{"compound": "KCuTiN2", "space_group": "P-4m2", "method": "PET-MAD-S 1.6 (machine-learned potential)", "average volume per atom [Å³ per atom]": 16.0}
{"compound": "O1-NiO2", "method": "PBE+D3(BJ)", "average volume per atom [Å³ per atom]": 10.1}
{"compound": "Ge2ScGaS5", "space_group": "P3m1", "system": "P = 2 GPa", "method": "LDA", "average volume per atom [Å³ per atom]": 18.1}
{"compound": "BaTiGe (barium titanium germanide)", "space_group": "P4/nmm", "system": "biaxially strained by -0.8% in the (001) plane", "method": "PBE", "average volume per atom [Å³ per atom]": 32.0}
{"compound": "LiFe6SnGe3 (lithium iron tin germanide)", "space_group": "R3m", "system": "biaxially strained by -0.8% in the (0001) plane", "method": "PBEsol", "average volume per atom [Å³ per atom]": 12.9}
{"compound": "ordered CoGe0.25Si0.75", "space_group": "R3", "method": "PBE", "average volume per atom [Å³ per atom]": 11.3}
{"compound": "Sr2TiSnO6 (strontium titanium tin oxide)", "space_group": "I4/m", "system": "P = 6 GPa", "method": "LDA", "average volume per atom [Å³ per atom]": 11.9}
{"compound": "Nb2CN", "space_group": "Pm", "system": "biaxially strained by -2% in the (100) plane", "method": "r2SCAN", "average volume per atom [Å³ per atom]": 10.8}
{"compound": "LiGaS2", "space_group": "Cm", "method": "PBEsol", "average volume per atom [Å³ per atom]": 20.0, "experiment": "LiGaS2 (Pna21): volume 20.01 Å³/atom (diffraction)"}
{"compound": "Ga7AlP3As5", "space_group": "Cm", "method": "PET-OMAD-S (machine-learned potential)", "average volume per atom [Å³ per atom]": 21.7}
{"compound": "Sn2SeTe", "space_group": "P4/mmm", "system": "+2.25% biaxial strain in the (100) plane", "method": "MACE-MPA-0 (machine-learned potential)", "average volume per atom [Å³ per atom]": 31.1}
{"compound": "YScIn2N4 (yttrium scandium indium nitride)", "space_group": "P2/m", "system": "+0.5% [100] uniaxial strain", "method": "MACE-MPA-0 (machine-learned potential)", "average volume per atom [Å³ per atom]": 13.1}
{"compound": "AuScO2 (gold scandium oxide)", "space_group": "R-3m", "method": "PBEsol", "average volume per atom [Å³ per atom]": 13.6}
{"compound": "ordered In0.5Ga0.5As0.5Sb0.5", "space_group": "R3m", "method": "PBE+D3(BJ)", "average volume per atom [Å³ per atom]": 29.2}
{"compound": "MnSnTa2O8 (manganese tin tantalum oxide)", "space_group": "C2/m", "system": "ferromagnetically ordered", "method": "vdW-DF-cx", "average volume per atom [Å³ per atom]": 14.0}
{"compound": "Pb2CaFeO4 (lead calcium iron oxide)", "space_group": "Pmmm", "method": "MACE-MPA-0 (machine-learned potential)", "average volume per atom [Å³ per atom]": 16.4}
{"compound": "ordered Al0.5Ga0.5As", "space_group": "Pmn21", "method": "GFN1-xTB (tight binding)", "average volume per atom [Å³ per atom]": 22.8}
{"compound": "purple plague (AuAl2)", "space_group": "Fm-3m", "system": "P = 5 GPa", "method": "r2SCAN", "average volume per atom [Å³ per atom]": 17.5, "experiment": "AuAl2 (Fm-3m) at ambient pressure: volume 18.00 Å³/atom (diffraction)"}
{"compound": "AgAl", "space_group": "R-3m", "method": "LDA", "average volume per atom [Å³ per atom]": 15.8}
{"compound": "CsKSiF6", "space_group": "F-43m", "system": "+0.75% uniaxial strain along [110]", "method": "PBEsol", "average volume per atom [Å³ per atom]": 17.4}
{"compound": "GaY2H9 (gallium yttrium hydride)", "space_group": "P-3m1", "method": "PET-OMat-S (machine-learned potential)", "average volume per atom [Å³ per atom]": 15.8}
{"compound": "δ-AuSn", "space_group": "P63/mmc", "method": "PET-MAD-S 1.6 (machine-learned potential)", "average volume per atom [Å³ per atom]": 23.0, "experiment": "volume 22.35 Å³/atom (diffraction)"}
{"compound": "CaPbHfTiO6", "space_group": "Pm", "system": "P = 6 GPa", "method": "r2SCAN", "remark": "doubtful: the cells may differ in a second way, such as a distortion that only some of them made, so their differences needn't come from the stated change", "average volume per atom [Å³ per atom]": 12.5}
{"compound": "R8 Si", "space_group": "R-3", "method": "r2SCAN", "average volume per atom [Å³ per atom]": 18.1, "experiment": "Si (Fd-3m): volume 20.02 Å³/atom (298 K, diffraction)"}
{"compound": "ordered SnS1.5Se0.5", "space_group": "Cm", "method": "r2SCAN+rVV10", "average volume per atom [Å³ per atom]": 23.9}
{"compound": "rock-salt TiN", "method": "PBE+D3(BJ)-ATM", "average volume per atom [Å³ per atom]": 9.4, "experiment": "volume 9.49 Å³/atom (diffraction)"}
{"compound": "ordered LiTa0.5Nb0.5O3", "space_group": "R3", "system": "biaxially strained by +0.75% in the (11-20) plane", "method": "PET-OMAD-S (machine-learned potential)", "average volume per atom [Å³ per atom]": 10.6}
{"compound": "rock-salt LaN", "method": "PBEsol", "average volume per atom [Å³ per atom]": 18.1, "experiment": "volume 18.62 Å³/atom (diffraction)"}
{"compound": "wurtzite CuI", "space_group": "P63mc", "method": "GFN1-xTB (tight binding)", "average volume per atom [Å³ per atom]": 29.7, "experiment": "volume 28.51 Å³/atom (diffraction)"}
{"compound": "Pb2Si4C5Ge", "space_group": "P3m1", "method": "r2SCAN+rVV10", "average volume per atom [Å³ per atom]": 14.4}
{"compound": "WHfS3Te", "space_group": "P3m1", "system": "P = 0.5 GPa", "method": "PBE+D3(BJ)", "average volume per atom [Å³ per atom]": 20.6}
{"compound": "TaAs (tantalum arsenide)", "space_group": "I41md", "system": "biaxially strained by -1% in the (001) plane", "method": "MACE-MPA-0 (machine-learned potential)", "average volume per atom [Å³ per atom]": 17.3}